At the r²SCAN level, Li4GeO4 [Cmcm] shows a mean atomic volume of 9.5 Å3/atom. In experiments on Li4GeO4 (Cmcm), the volume is 9.60 Å³/atom (diffraction). According to r²SCAN+rVV10, TlLuSb2O8 [Imm2] has a mean atomic volume of 12.8 Å3/atom. At the r²SCAN+U level, MgMo2O7 [R-3m] shows a mean atomic volume of 20.9 Å3/atom. In experiments on MgMo2O7 (P21/c), the volume is 15.68 Å³/atom (diffraction). According to r²SCAN, cubic Tm8Ir3Au5 [Pm-3m] has a mean atomic volume of 20.6 Å3/atom. At the r²SCAN+rVV10 level, monoclinic Tl2PbCdSe4 [C2] shows a mean atomic volume of 27.1 Å3/atom. According to vdW-DF-cx, SbAsP2Se6 [P1] has a mean atomic volume of 24.9 Å3/atom. At the r²SCAN+rVV10 level, tetragonal CaIn2Te4 [I-4] shows a mean atomic volume of 36.3 Å3/atom. At the r²SCAN+rVV10 level, monoclinic AgTaI6 [C2/c] shows a mean atomic volume of 37.9 Å3/atom. According to r²SCAN, orthorhombic Hf2TiN4 [Imma] has a mean atomic volume of 12.4 Å3/atom. At the r²SCAN level, cubic LaPtSb [F-43m] (spin polarization neglected) shows a mean atomic volume of 26.7 Å3/atom. According to HSEsol, tetragonal K10Pd5Cl24 [P4mm] has a mean atomic volume of 27.6 Å3/atom. According to r²SCAN, NaY(CO3)2 [R-3] has a mean atomic volume of 12.0 Å3/atom.